Simulation summary

Calculations on a two-dimensional crystal of germanium phosphide with revPBE yield an electron affinity (EA) of 3.92 eV.
With PBE, we obtain for a two-dimensional crystal of ordered HfSe₁.₅S₀.₅ an electron affinity (EA) of 5.03 eV.
With PBEsol, we obtain for the (11-20) surface of NiP2O6 in P-31m (9.0 Å film) (remark: not the ground state) an electron affinity (EA) of 6.04 eV.
Calculations on the CsCl-type potassium chloride (110) surface (16.3 Å slab) with PBE yield an electron affinity (EA) of 1.32 eV. In experiments on KCl (Fm-3m), the electron affinity is 0.38 eV (single crystal, additively coloured crystal with K colloids, 300-450 C, assuming metal work function 2.2 eV, electronic conductivity temperature dependence).
With LDA, we obtain for a sheet of α-PbO in P4/nmm (1 layer) an electron affinity (EA) of 2.16 eV.
With PBEsol, we obtain for the (100) surface of Al2B3N5 in C2 (6.3 Å film) an electron affinity (EA) of 2.51 eV.
Calculations on the FeAsCl (010) surface in #31 (5.7 Å slab) with PBE (remark: doubtful) yield an electron affinity (EA) of 4.70 eV.
With r2SCAN+rVV10, we obtain for a two-dimensional crystal of ZrSnS₄ in #10 (2 monolayers) an electron affinity (EA) of 6.36 eV.
Calculations on the β-gallium(III) oxide (100) surface in #12 (6.0 Å slab) with HSE06@PBE yield an electron affinity (EA) of 4.40 eV. As measured, it has an electron affinity of 4 eV (single crystal, (100) face, photoemission spectroscopy).
With PBE+D3(BJ), we obtain for a two-dimensional crystal of gamma-HAlO₂ in #36 (3 monolayers) an electron affinity (EA) of 1.23 eV.
Calculations on a sheet of MoTe4Br in P-1 (1 layer) with r²SCAN yield an electron affinity (EA) of 4.02 eV.
With PBEsol, we obtain for the lanthanum yttrium oxide (11-20) surface in #156 (7.6 Å slab) an electron affinity (EA) of 1.30 eV.